First-principles data

crystal, space group, theory, remark, formation energy [eV/atom], expt.
LaNbSe4, I41/a, r2SCAN meta-GGA, -, -1.33, -
trigonal ordered Mg0.25Zn0.75Te, P3m1, DFT-LDA, -, -0.48, -
trigonal Ga2Li2ScCa, P-3m1, DFT-LDA, -, -0.37, -
CaZrO3, Cmcm, DFT (PBEsol), -, -3.33, "CaZrO3 (Pnma): formation enthalpy = -1767 kJ/mol, or -3.662 eV/atom (298 K, Kubaschewski's thermochemical tables)"
hexagonal ordered TlAgSe0.5Te0.5, P-6m2, DFT-LDA, -, -0.12, -
MgZr2Au3, P4/mmm, DFT (PBEsol), -, -0.57, -
MoW3Ir2Ni2, Fmm2, r2SCAN meta-GGA, -, -0.10, -
orthorhombic Al2Zn2O5, Ima2, DFT (PBEsol), -, -2.26, -
monoclinic IO2F, Cc, SCAN+rVV10, -, -0.88, -
monoclinic HgPb3STe3, Pm, r2SCAN meta-GGA, -, -0.36, -
YCu3Al2, P6/mmm, optB88-vdW, -, -0.36, -
orthorhombic BiZnCaSrAs, Cmc21, PBEsol+D3(BJ), doubtful: it includes the strain energy of another functional's geometry, -0.86, -